DFT results

YScGa4N6 (space group No. 8), -0.8% (100) biaxial strain by DFT (r2SCAN) => volume per atom 12.7 A^3/atom
dilithium cuprate (Li2CuO2) (space group No. 71) by SevenNet-0 (machine-learned potential) => volume per atom 10.1 A^3/atom; vs measured: volume 9.85 Å³/atom (diffraction)
HfZr2NbO8 (space group No. 115), -1% (110) biaxial strain by DFT (PBEsol) => strain energy per atom 3.138 meV/atom, average in-plane normal stress (+ tensile, − compressive) -4.407 GPa
Co3S4 (space group Fd-3m), -2% biaxial strain in the (001) plane by DFT (PBE) => density ρ 5.167 g/cc, mean nearest-neighbour (NN) spacing 2.147 Å, shortest S–neighbor distance in the first coordination shell 2.112 Å, longest S–X distance (X = first-shell neighbor) 2.257 Å, perpendicular strain ε_⊥ along the (001) normal 1.914 %; vs measured: unstrained Co3S4 (linneite, cubic, Fd-3m): density 4.86 g/cm³
Li2O (space group Fm-3m), +3.6% biaxial strain in the (110) plane, other dimensions held by DFT (r2SCAN) (remark: doubtful; without LO-TO splitting) => top zone-centre optical mode 459 cm⁻¹; vs measured: unstrained Li2O (antifluorite, Fm-3m): highest zone-centre phonon 520 cm⁻¹ (powder, Raman spectroscopy)
Ge7Si5 (space group No. 156), -3% (10-10) biaxial strain by DFT (PBE) => volume per atom 21.4 A^3/atom
indium monoarsenide (InAs) (space group No. 205) by PET-OMAD-S (machine-learned potential) => isotropic shear modulus μ (Hill approximation) 25.36 GPa, VRH Young's modulus 65.54 GPa, C11 85.71 GPa, C12 35.95 GPa, C44 25.68 GPa, ν_VRH 0.292; vs measured: InAs (F-43m): shear modulus 28 GPa, Young's modulus 74 GPa, Poisson's ratio 0.3
CdHgSTe (space group No. 25) by Stillinger-Weber (force field) (remark: without LO-TO splitting) => top zone-centre optical mode 367 cm⁻¹
InGa2AlO6 (space group No. 146), -3% (0001) biaxial strain by PBE+D3 (remark: doubtful) => harmonic average of the effective mass of holes over crystal directions 2.170 m_e
CoCu (space group P63/mmc) by SevenNet-l3i5 (machine-learned potential) => formation enthalpy 0.13 eV atom⁻¹
Ir2PtNiSi4 (space group No. 6) by DFT (PBEsol) => density of states within about 0.2 eV of the Fermi energy 0.228 states/eV per atom
Ga4P3As (space group Amm2) by DFT (PBEsol) => polycrystalline transverse sound velocity 3.358 km s⁻¹, Debye temperature from elastic wave velocities 403.8 K
PbBi (space group No. 187) by DFT-LDA => density of states within about 0.2 eV of the Fermi energy 0.533 states/eV per atom, average Fermi velocity 11.88 10⁵ m/s
TiGe (space group No. 216) by DFT (r2SCAN) => calculated lowest direct bandgap 0.471 eV
TaVN2 (space group No. 123) by DFT (r2SCAN) => magnetization M 0.52 μ_B/atom
Pt4Au3Ag2Sn3 (space group No. 164) by MACE-MPA-0 (machine-learned potential) => formation enthalpy -0.17 eV atom⁻¹
RuCuAl (space group No. 216) by vdW-DF2 (remark: doubtful) => polycrystalline longitudinal sound velocity 4.495 km s⁻¹, polycrystalline transverse sound velocity 1.022 km s⁻¹, Debye temperature from elastic wave velocities 136.4 K
Sn4Ge3 (space group No. 12), +2.4% equibiaxial strain in (010), other strain components zero by DFT (PBE) => density of states within about 0.2 eV of the Fermi energy 0.501 states/eV per atom, average in-plane normal stress (+ tensile, − compressive) 1.963 GPa
Sc2AlN3 (space group No. 164) by DFT-LDA => volume per atom 10.0 A^3/atom
AuInMn3O8 (space group No. 8) by DFT (PBE) => magnetization M 0.69 μ_B/atom
SnGeSeTe (space group No. 31), +3% (010) biaxial strain by GLLB-SC => CBM effective mass 0.33 m_e
Pd5PtGe3 (space group No. 38), +1.5% (001) biaxial strain by DFT (PBEsol) => density of states within about 0.2 eV of the Fermi energy 0.240 states/eV per atom, strain energy per atom 3.373 meV/atom, average in-plane normal stress (+ tensile, − compressive) 2.294 GPa
Ag2CuAl9 (space group P4/mmm), +2.4% biaxial strain in the (001) plane by EAM (force field) => volume per atom 16.6 A^3/atom
inverse Heusler Mn2CoAl (space group No. 216) by DFT (PBEsol) (remark: doubtful) => a 5.645 Å, density ρ 7.228 g/cc, mean nearest-neighbour (NN) spacing 2.445 Å, shortest Mn–neighbor distance in the first coordination shell 2.445 Å, longest Mn–X distance (X = first-shell neighbor) 2.445 Å; vs measured: a = 5.839 Å (polycrystal, powder XRD)
InAlN2 (space group No. 160) by DFT (PBEsol) => a 3.301 Å, c lattice constant 16.39 Å, density ρ 5.468 g/cc, mean nearest-neighbour (NN) spacing 1.951 Å, shortest N–neighbor distance in the first coordination shell 1.861 Å, longest N–X distance (X = first-shell neighbor) 2.174 Å
Li2MgNb2O7 (space group No. 139) by DFT (PBEsol) => density ρ 4.074 g/cc, mean nearest-neighbour (NN) spacing 2.011 Å, a 3.900 Å, c lattice constant 18.01 Å, average Mg-site bond length (12 nearest neighbors) 2.666 Å
B20-type manganese monogermanide by PET-OMat-S (machine-learned potential) => formation enthalpy -0.15 eV atom⁻¹
ZrMoCo4 (space group F-43m) by PBE+rVV10L (remark: doubtful: it includes the strain energy of another functional's geometry) => formation enthalpy -0.09 eV atom⁻¹
GeSb2Se4, nanosheet, -2% in-plane uniaxial strain perpendicular to the shortest lattice vector by rev-vdW-DF2 => mean nearest-neighbour (NN) spacing 2.765 Å, thickness between the outermost atoms 10.60 Å, shortest Sb–neighbor distance in the first coordination shell 2.776 Å, longest Sb–X distance (X = first-shell neighbor) 2.997 Å, in-plane lateral strain 0.624 %
Nb2TiRuO8 (space group No. 10) by DFT (PBE) => volume per atom 11.4 A^3/atom
Sr2TiSnO6 (space group No. 123), P = 2.5 GPa by DFT (PBEsol) => volume per atom 12.4 A^3/atom
dibismuth tritelluride (Bi2Te3), nanosheet by PET-OMAD-S (machine-learned potential) (remark: without LO-TO splitting) => top zone-centre optical mode 152 cm⁻¹